{"formula": "NiCu₂", "sg": "C2/m", "xc": "PBE", "ρ [g/cc]": 8.904, "avg. NN distance rNN [angstrom]": 2.516, "length of lattice vector a [angstrom]": 7.965, "b [angstrom]": 3.609, "cell parameter along the c axis [angstrom]": 5.059, "lattice parameter β (conventional cell) [deg]": 107.6}
{"formula": "CrWO₅", "sg": "P4/n", "xc": "r2SCAN", "maximum spin magnetic moment on a single atom [μB]": 2.290}
{"formula": "ordered In₀.₈Ga₀.₂Sb", "sg": "I4̄m2", "xc": "PBE", "elastic tensor component C44 [GPa]": 26.24, "Poisson's ratio νH in the Hill approximation": 0.272, "theoretical Vickers hardness (Hv, empirical model) [GPa]": 3.083, "vL (polycrystal) [km/s]": 3.482, "S-wave velocity of the polycrystalline material [km/s]": 1.950, "elastic Debye temperature θD [K]": 197.2}
{"formula": "Nb₃Rh", "sg": "Pm3̄n", "xc": "PBEsol", "cell volume per atom [Å³/atom]": 16.6, "lab value": "volume = 16.73 Å³/atom (diffraction)"}
{"formula": "SrTiPt₂Ga₂", "sg": "Imm2", "case": "0.5 GPa", "xc": "PBE", "longest Sr–X distance (X = first-shell neighbor) [angstrom]": 3.841, "relative volume change [%]": -0.598}
{"formula": "HgMgSeTe", "sg": "R3m", "xc": "MACE-MPA-0 (machine-learned potential)", "GH [GPa]": 13.75, "VRH Young's modulus [GPa]": 36.71, "elastic tensor component C11 [GPa]": 61.63, "elastic tensor component C12 [GPa]": 28.23, "elastic tensor component C13 [GPa]": 23.06, "elastic tensor component C33 [GPa]": 62.96}
{"formula": "CaCuF₄", "sg": "I4/mcm", "case": "same cell size and shape as CaFeF₄", "xc": "PBE", "net spin moment [μB per atom]": 0.17}
{"formula": "Mg2ZnO3", "sg": "P-3m1", "case": "+2% biaxial strain in the (0001) plane", "xc": "LDA", "length of lattice vector a [angstrom]": 3.022, "cell parameter along the c axis [angstrom]": 7.141, "ρ [g/cc]": 4.762, "avg. NN distance rNN [angstrom]": 2.104, "minimum first-shell distance around O [angstrom]": 2.095, "longest O–X distance (X = first-shell neighbor) [angstrom]": 2.129}
{"formula": "HfZrO4", "sg": "Pmmn", "case": "+1% biaxial strain in the (001) plane", "xc": "PBEsol", "remark": "doubtful", "harmonic average of the effective mass of holes over crystal directions [m_0]": 1.483}
{"formula": "Ca2HfSnO6", "sg": "I4/m", "xc": "PBE", "remark": "doubtful", "harmonic average of the effective mass of holes over crystal directions [m_0]": 1.605}
{"formula": "YScBN3", "sg": "Imm2", "xc": "MACE-MPA-0 (machine-learned potential)", "cell volume per atom [Å³/atom]": 11.8}
{"formula": "Mo3InTe3", "sg": "P63/m", "case": "+1% uniaxial strain along [11-20]", "xc": "PET-OMAD-S (machine-learned potential)", "cell volume per atom [Å³/atom]": 24.8}
{"formula": "LiYS₂", "sg": "R3̄m", "case": "same cell size and shape as LiScS₂", "xc": "PBEsol", "GH [GPa]": 47.77, "VRH Young's modulus [GPa]": 121.3, "elastic tensor component C11 [GPa]": 172.1, "elastic tensor component C12 [GPa]": 59.87, "elastic tensor component C13 [GPa]": 52.68}
{"formula": "Ni2SbBr", "sg": "P-6m2", "xc": "r2SCAN", "remark": "doubtful: it relaxed to a cell whose proportions differ from the given one's by over 8%", "computed electronic band gap [eV]": 0.00}
{"formula": "ScMnCo", "sg": "Amm2", "xc": "optB88-vdW", "remark": "doubtful", "net spin moment [μB per atom]": 0.24}
{"formula": "HfZrTiSe6", "case": "sheet, +0.75% biaxial strain in its plane", "xc": "LAK", "total energy per atom referenced to zero strain [meV atom⁻¹]": 1.182, "avg. in-plane σ2D (tension > 0) [N/m]": 0.647}
{"formula": "Pt4SiSn3", "sg": "Pm", "xc": "r2SCAN", "ρ [g/cc]": 12.97, "avg. NN distance rNN [angstrom]": 2.577, "length of lattice vector a [angstrom]": 6.188, "b [angstrom]": 3.806, "cell parameter along the c axis [angstrom]": 6.328, "lattice parameter β (conventional cell) [deg]": 90.30}
{"formula": "C14 ZrMn₂", "sg": "P6₃/mmc", "xc": "PBEsol", "cell volume per atom [Å³/atom]": 13.8}
{"formula": "D022 MoAl₃", "xc": "LDA (VWN)", "electronic DOS in a window of about ±0.2 eV centered on the Fermi energy [states/eV per atom]": 0.767, "average Fermi velocity [10⁵ m/s]": 3.082}
{"formula": "SiO₂", "sg": "C2/c", "xc": "PBE", "static k value": 4.0, "lab value": "SiO2 (amorphous, quartz glass): static permittivity = 3.8"}
{"formula": "B6N5P", "sg": "R32", "xc": "rev-vdW-DF2", "cell volume per atom [Å³/atom]": 10.2}
{"formula": "SiSSe", "sg": "P3m1", "xc": "r2SCAN+D3(BJ)", "computed electronic band gap [eV]": 1.00}
{"formula": "ZrTi3O8", "sg": "Cmmm", "xc": "SevenNet-l3i5 (machine-learned potential)", "frequency of the lowest Γ-point optical mode (negative values denote imaginary frequencies) [cm^-1]": -138.3}
{"formula": "GaSe", "case": "sheet", "xc": "PBE", "avg. NN distance rNN [angstrom]": 2.489, "vertical distance between the top and bottom atoms [angstrom]": 4.837, "length of lattice vector a [angstrom]": 3.819, "average of the 3 shortest interatomic distances from the Se site [angstrom]": 2.501}